[PBEsol] Ge2Sb2Se2Te3 in Cm: unit-cell parameter a = 13.06 angstrom, cell parameter along the b axis = 5.851 angstrom, cell parameter along the c axis = 9.255 angstrom, volumetric mass density = 6.071 g/cm^3, mean nearest-neighbour distance = 2.775 angstrom, β (conventional cell) = 134.0 °
[PBEsol] pyrite cobalt disulfide, P_S defect, substituted fraction x = 1/16: unit-cell parameter a = 5.387 angstrom, mean dopant–neighbour distance over the 4 closest atoms = 2.226 angstrom, volume change per atom = -0.636 %
[r2SCAN] AgCu in C2/m, monoclinic: unit-cell parameter a = 9.488 angstrom, cell parameter along the b axis = 2.814 angstrom, cell parameter along the c axis = 4.568 angstrom, volumetric mass density = 9.862 g/cm^3, mean nearest-neighbour distance = 2.584 angstrom, β (conventional cell) = 108.8 °; vs measured: AgCu (amorphous): density = 9.75 g/cm³ (metallic glass)
[PBEsol] AlGaNP in R3m, rhombohedral, Se_P defect, substituted fraction x = 1/7: unit-cell parameter a = 3.527 angstrom, cell parameter along the c axis = 17.49 angstrom, mean dopant–neighbour distance over the 4 closest atoms = 2.414 angstrom, volume change per atom = 1.667 %
[r2SCAN] In3P2As in Imm2, orthorhombic, Si_As defect, with 11.1% silicon: unit-cell parameter a = 4.212 angstrom, cell parameter along the b axis = 12.67 angstrom, cell parameter along the c axis = 5.981 angstrom, mean dopant–neighbour distance over the 4 closest atoms = 2.564 angstrom, volume change per atom = -0.113 %
[PBE] Ga2AlNP2 in Imm2, orthorhombic: unit-cell parameter a = 3.643 angstrom, cell parameter along the b axis = 3.706 angstrom, cell parameter along the c axis = 15.22 angstrom, volumetric mass density = 3.917 g/cm^3, mean nearest-neighbour distance = 2.183 angstrom, shortest nearest-neighbor distance = 2.010 angstrom
[PBE] silver subfluoride (Ag2F) in P-3m1: unit-cell parameter a = 3.045 angstrom, cell parameter along the c axis = 5.787 angstrom, volumetric mass density = 8.386 g/cm^3, mean nearest-neighbour distance = 2.503 angstrom, shortest nearest-neighbor distance = 2.503 angstrom; vs measured: a = 2.977, c = 5.688 Å (20 K, neutron powder diffraction), density = 8.6 g/cm³ (298 K)
[PBE] Na2LiCo3O6 in C2/m, monoclinic: unit-cell parameter a = 13.14 angstrom, cell parameter along the b axis = 2.906 angstrom, cell parameter along the c axis = 6.066 angstrom, volumetric mass density = 4.877 g/cm^3, mean nearest-neighbour distance = 2.014 angstrom, β (conventional cell) = 106.7 °
[PBE+D3(BJ)] TaZrS4 in P2/m, monoclinic: unit-cell parameter a = 5.742 angstrom, cell parameter along the b axis = 3.455 angstrom, cell parameter along the c axis = 6.023 angstrom, volumetric mass density = 5.564 g/cm^3, mean nearest-neighbour distance = 2.483 angstrom, β (conventional cell) = 90.29 °
[PBEsol] Au3In in Fmmm: unit-cell parameter a = 5.798 angstrom, cell parameter along the b axis = 5.824 angstrom, cell parameter along the c axis = 8.481 angstrom, volumetric mass density = 16.37 g/cm^3, mean nearest-neighbour distance = 2.899 angstrom, mean bond length at the Au site for 12-fold coordination = 2.937 angstrom
[PBE] NbCrN in P4/nmm, tetragonal: unit-cell parameter a = 3.021 angstrom, cell parameter along the c axis = 7.374 angstrom, volumetric mass density = 7.843 g/cm^3, mean nearest-neighbour distance = 2.073 angstrom, shortest nearest-neighbor distance = 2.032 angstrom; vs measured: a = 3.037, c = 7.391 Å (Z-phase)
[PBEsol] CaNiZnP2 in I-4m2, tetragonal, Ag_Ni defect, substituted fraction x = 1/5: unit-cell parameter a = 3.873 angstrom, cell parameter along the c axis = 10.74 angstrom, mean dopant–neighbour distance over the 4 closest atoms = 2.567 angstrom, volume change per atom = 3.953 %
[PBEsol] ThTc2Si2 in I4/mmm, tetragonal, Sr_Th defect, biaxially strained by +1.6% in the ordered crystal's own (001) plane, 1 out of 5: unit-cell parameter a = 4.259 angstrom, cell parameter along the c axis = 9.700 angstrom, mean dopant–neighbour distance over the 18 closest atoms = 3.296 angstrom, volume change per atom = 0.687 %
[LDA] Ga3AsSb2 in P3m1, under +3% of biaxial strain in the (0001) plane ({111} on the underlying cubic axes): unit-cell parameter a = 4.308 angstrom, cell parameter along the c axis = 10.10 angstrom
[LDA] Hf3MoN4 in Pmn21, orthorhombic, Nb_Hf defect (site 1 of 3), with 16.7% niobium: unit-cell parameter a = 5.690 angstrom, cell parameter along the b axis = 5.940 angstrom, cell parameter along the c axis = 5.121 angstrom, mean dopant–neighbour distance over the 6 closest atoms = 2.197 angstrom, volume change per atom = -1.223 %
[PBEsol] Mg3Zn4O7 in R3m, rhombohedral: unit-cell parameter a = 3.231 angstrom, cell parameter along the c axis = 55.12 angstrom
[PBE] Ti2Mo2CN in Imm2, orthorhombic: unit-cell parameter a = 4.203 angstrom, cell parameter along the b axis = 4.259 angstrom, cell parameter along the c axis = 8.537 angstrom, volumetric mass density = 6.817 g/cm^3, mean nearest-neighbour distance = 2.038 angstrom, shortest nearest-neighbor distance = 2.018 angstrom
[PBE+D3(BJ)] BiSb3Te6 in P1, triclinic: unit-cell parameter a = 4.298 angstrom, cell parameter along the b axis = 7.455 angstrom, cell parameter along the c axis = 10.32 angstrom
[PBE+D3(BJ)] TaMoS3Te in P3m1, trigonal: unit-cell parameter a = 3.313 angstrom, cell parameter along the c axis = 12.31 angstrom
[PBE] C in Fd-3m, O substituting for C, 1 in 54: unit-cell parameter a = 3.589 angstrom, mean dopant–neighbour distance over the 4 closest atoms = 1.728 angstrom, volume change per atom = 1.346 %
[PBE] Ca3BN3 in P4/mmm: unit-cell parameter a = 3.571 angstrom, cell parameter along the c axis = 8.170 angstrom, volumetric mass density = 2.759 g/cm^3, mean nearest-neighbour distance = 1.910 angstrom, ⟨dNN⟩ for Ca = 2.349 angstrom; vs measured: a = 3.549, c = 8.214 Å (diffraction)
[PBEsol] MoSi2-type FeAl2 in I4/mmm, tetragonal: unit-cell parameter a = 2.971 angstrom, cell parameter along the c axis = 8.479 angstrom; vs measured: a = 3.031, c = 8.496 Å (powder XRD)
[r2SCAN] Si in C2/m: unit-cell parameter a = 13.83 angstrom, cell parameter along the b axis = 3.844 angstrom, cell parameter along the c axis = 6.334 angstrom, volumetric mass density = 2.231 g/cm^3, mean nearest-neighbour distance = 2.338 angstrom, β (conventional cell) = 96.80 °; vs measured: Si (phase not stated): density = 2.33 g/cm³ (p+ diffused layer)
[PBE] TaWMo2 in Fm-3m, cubic, Mn_Mo defect, substituted fraction x = 1/16: unit-cell parameter a = 6.382 angstrom, mean dopant–neighbour distance over the 8 closest atoms = 2.737 angstrom, volume change per atom = -0.857 %
[PBEsol] Y2TaNbO8 in P1, triclinic: unit-cell parameter a = 5.146 angstrom, cell parameter along the b axis = 5.178 angstrom, cell parameter along the c axis = 5.334 angstrom
[PBEsol] Hf2ZrTi4N7 in I4mm, tetragonal, Cl_N defect (site 5 of 7), with 14.3% chlorine: unit-cell parameter a = 3.084 angstrom, cell parameter along the c axis = 34.38 angstrom, mean dopant–neighbour distance over the 6 closest atoms = 2.758 angstrom, volume change per atom = 12.52 %
[PBE] MgZn4S5, (11-20) film, about 8 Å thick (on the ordered crystal's own axes): unit-cell parameter a = 6.725 angstrom, cell parameter along the b axis = 16.04 angstrom, mean nearest-neighbour distance = 2.306 angstrom, separation of the outermost nuclei along the surface normal = 6.318 angstrom
[PBEsol] Al5InN6 in P2/m: unit-cell parameter a = 5.111 angstrom, cell parameter along the b axis = 2.939 angstrom, cell parameter along the c axis = 7.228 angstrom
[PBE] Ir2Rh3NiAl6 in Pmmm, orthorhombic: unit-cell parameter a = 2.994 angstrom, cell parameter along the b axis = 4.237 angstrom, cell parameter along the c axis = 12.68 angstrom, volumetric mass density = 9.435 g/cm^3, mean nearest-neighbour distance = 2.569 angstrom, mean bond length at the Ir site for 8-fold coordination = 2.609 angstrom
[PBEsol] Ti2PbC MAX phase, Mg_Ti defect, substituted fraction x = 1/16: unit-cell parameter a = 3.194 angstrom, cell parameter along the c axis = 13.89 angstrom, mean dopant–neighbour distance over the 3 closest atoms = 2.233 angstrom, volume change per atom = 0.838 %
[PBE+D3(BJ)] InGa3Se4 in P21/m, Hg substituting for In, 1 in 4: unit-cell parameter a = 6.688 angstrom, cell parameter along the b axis = 3.842 angstrom, cell parameter along the c axis = 15.88 angstrom, mean dopant–neighbour distance over the 4 closest atoms = 2.638 angstrom, volume change per atom = -0.893 %
[PBE] Mg3ZnO4 in C2/m, monoclinic, In_Zn defect, substituted fraction x = 1/4: unit-cell parameter a = 10.16 angstrom, cell parameter along the b axis = 3.057 angstrom, cell parameter along the c axis = 5.300 angstrom, mean dopant–neighbour distance over the 6 closest atoms = 2.256 angstrom, volume change per atom = 4.068 %